r²SCAN run on orthorhombic RhBi3 [Pnma] finished: theoretical density = 11.77 g/cm3, signed distance to the hull of all other phases (positive above) = 153 meV/atom, E_coh per atom = 3.09 eV per atom, DOS(E_F) = 0.41 per eV per atom [lab value: density 11.34 g/cm³ (powder, 293 K, annealed at 250 C, immersion in CCl4)]
GGA-PBE run on monoclinic Na2ZnSiO4 [Pc] finished: volume = 13.0 Å^3/atom [lab value: volume 12.51 Å³/atom (diffraction)]
r2SCAN+U run on triclinic Li3V2O5 [P1] finished: volume = 8.6 Å^3/atom
r2SCAN+rVV10 run on Ra2HgBi2 [Cmc21] finished: E_form = -0.81 eV per atom